Ir2CuAl4 [R-3m]
functional: DFT-PBEsol
formation energy: -0.68 eV per atom

BaCaW$_2$S$_8$ [I-4]
functional: DFT-PBEsol
formation energy: -0.95 eV per atom

MgScAu$_2$ [P4/mmm]
functional: DFT (LDA)
formation energy: -0.80 eV per atom

Hf$_3$Ag [P4/mmm]
functional: PET-OMat-S (machine-learned potential)
formation energy: -0.06 eV per atom

KRb3Cl4F4 [Amm2, no. 38]
functional: r2SCAN+D3(BJ)-ATM
remark: doubtful: it includes the strain energy of another functional's geometry
formation energy: -2.05 eV per atom

Mg$_2$C$_3$ [C2/m]
functional: r2SCAN+SOC
remark: doubtful: it includes the strain energy of another functional's geometry
formation energy: 0.04 eV per atom
observed: Mg2C3 (Pnnm): formation enthalpy 79.5 kJ/mol (298 K)

Zn$_4$Te$_3$Se [Amm2]
functional: DFT (r2SCAN)
formation energy: -0.56 eV per atom

Li$_4$IrCu [I422]
functional: rev-vdW-DF2
formation energy: -0.03 eV per atom

CaSnO$_2$S [P4mm]
functional: LAK
formation energy: -2.18 eV per atom

In$_2$SeS [P2/m]
functional: revTPSS
remark: doubtful: it includes the strain energy of another functional's geometry
formation energy: -0.47 eV per atom

Ta2WMo3 [P4/mmm]
functional: r2SCAN-L
formation energy: -0.15 eV per atom

zinc-blende GaP [F-43m]
functional: rSCAN
formation energy: -0.52 eV per atom
observed: formation enthalpy -103.2 kJ/mol (298 K, tin solution calorimetry)

Co4Sb3AsS4 [P1]
functional: r2SCAN+rVV10
formation energy: -0.44 eV per atom

CaTaN$_2$ [R-3m]
functional: optB88-vdW
formation energy: -1.58 eV per atom
observed: formation enthalpy -643.7 kJ/mol (powder, high-temperature oxide melt drop solution calorimetry)

LiAlI$_4$ [I-4]
functional: DFT (r2SCAN)
formation energy: -1.17 eV per atom

Ga$_2$IClBr$_4$ [P1]
functional: rVV10
formation energy: -0.99 eV per atom

SnPbSeTe [Pmn2$_1$]
functional: DFT (LDA)
formation energy: -0.33 eV per atom

BaHfP$_2$ [R-3m]
functional: DFT (r2SCAN)
formation energy: -1.32 eV per atom

LiGaSn$_2$O$_6$ [R3]
functional: SevenNet-0+D3(BJ) (machine-learned potential)
formation energy: -1.89 eV per atom

TiTaAl [P6$_3$/mmc]
functional: DFT-PBEsol
formation energy: -0.31 eV per atom

ZrPt8 [I4/mmm]
functional: DFT-PBEsol
formation energy: -0.51 eV per atom

Sc$_2$SnN [Immm]
functional: DFT-PBEsol
formation energy: -0.77 eV per atom

Sc$_3$Ni$_2$Zn [P4/mmm]
functional: MS-PBEl
formation energy: -0.45 eV per atom

Cr$_6$O [P-31m]
functional: DFT-PBEsol
formation energy: -0.14 eV per atom

TiGeSi [Cmmm]
functional: DFT (r2SCAN)
formation energy: -0.24 eV per atom

InGaSe$_2$I$_2$ [Cm]
functional: DFT (LDA)
remark: doubtful: it includes the strain energy of another functional's geometry
formation energy: -0.63 eV per atom

BaAuZn2Si [I4mm]
functional: DFT-PBEsol
formation energy: -0.43 eV per atom

SnHf2STeSe4 [P1]
functional: DFT-PBEsol
remark: doubtful: it includes the strain energy of another functional's geometry
formation energy: -0.88 eV per atom

Zn4Al3GaAs4O4 [P1]
functional: MACE-MPA-0 (machine-learned potential)
formation energy: -0.99 eV per atom

CaPdAl [P4/nmm]
functional: DFT-PBEsol
formation energy: -0.70 eV per atom

NaTlS$_2$ [R3m]
functional: DFT (r2SCAN)
formation energy: -0.66 eV per atom

MgCdZr$_2$Zn$_2$ [Imma]
functional: DFT (r2SCAN)
formation energy: -0.14 eV per atom